DFT results

Calculations on orthorhombic AgBr6MgRh [Fdd2, no. 43] with r2SCAN+rVV10 yield a volume of 26 Å³/atom. With r2SCAN+U, we obtain for cubic CrF6W [Fm-3m, no. 225] a volume of 16 Å³/atom. With r²SCAN, we obtain for tetragonal K3NaO2 [P42/mcm, no. 132] a volume of 21 Å³/atom. Calculations on monoclinic Ga8O11 [P21/m, no. 11] with r²SCAN yield a volume of 11 Å³/atom. Experimentally, MoO5V (P4/n) has a volume of 13.30 Å³/atom (diffraction). Calculations on tetragonal MoO5V [P4/n, no. 85] with r²SCAN yield a volume of 13 Å³/atom. As measured, NiSeO4 (Cmcm) has a volume of 11.58 Å³/atom (diffraction). With GGA-PBE, we obtain for NiSeO4 [Cmcm] a volume of 12 Å³/atom. Calculations on orthorhombic B4Cr2GeV [Pmmm, no. 47] (without spin polarization) with r²SCAN yield a volume of 9 Å³/atom. Calculations on LiMn2SbO6 [P312] with r²SCAN yield a volume of 11 Å³/atom. Calculations on rhombohedral O3Rh2 [R-3c, no. 167] with r2SCAN+U yield a volume of 11 Å³/atom. With r²SCAN, we obtain for rhombohedral Ba2BiNbO6 [R-3, no. 148] (without spin polarization) a volume of 16 Å³/atom. Measurements on NTa (P6/mmm) find a volume of 11.28 Å³/atom (diffraction). Calculations on delta-NTa [Fm-3m, no. 225] with r²SCAN yield a volume of 11 Å³/atom. With r²SCAN, we obtain for Rh3Sn [P63/mmc] a volume of 15 Å³/atom. Calculations on Cr3VS6 [R3] with r²SCAN yield a volume of 17 Å³/atom. When HMnO3P (P21/c) is measured, the volume is 11.80 Å³/atom (diffraction). With PBE+U, we obtain for rhombohedral HMnO3P [R-3, no. 148] a volume of 13 Å³/atom. Calculations on monoclinic Bi2Ni [C2/m, no. 12] with r2SCAN+rVV10 yield a volume of 23 Å³/atom. Experiment gives CeCoGe (P4/nmm) a volume of 19.90 Å³/atom (diffraction). Calculations on tetragonal CeCoGe [P4/nmm, no. 129] with r²SCAN yield a volume of 20 Å³/atom. When Br4I2PdRb2 (I4/mmm) is measured, the volume is 35.45 Å³/atom (diffraction). With r2SCAN+rVV10, we obtain for tetragonal Br4I2PdRb2 [I4/mmm, no. 139] a volume of 33 Å³/atom. Calculations on DyB3O6 [P1] with r2SCAN+rVV10 yield a volume of 11 Å³/atom. With r2SCAN+rVV10, we obtain for triclinic C4FNdSe [P1, no. 1] a volume of 15 Å³/atom. Calculations on monoclinic Be3H7Rb [C2, no. 5] with r²SCAN yield a volume of 11 Å³/atom. Calculations on cubic Cr2Se4Zn [Fd-3m, no. 227] with GGA-PBE yield a volume of 21 Å³/atom. Calculations on tetragonal As3BaCu2Mn2 [P-4m2, no. 115] with r²SCAN yield a volume of 20 Å³/atom. In the lab, GaPr2 (Pnma) shows a volume of 28.10 Å³/atom (diffraction). Calculations on hexagonal GaPr2 [P63/mmc, no. 194] with r²SCAN yield a volume of 29 Å³/atom. Calculations on triclinic K3Ni2O6 [P1, no. 1] with r²SCAN yield a volume of 18 Å³/atom.